DFT results

r2SCAN run on Li2B4O7 in I41cd finished: average volume per atom = 9.0 Å3/atom; vs measured: volume = 8.89 Å³/atom (diffraction)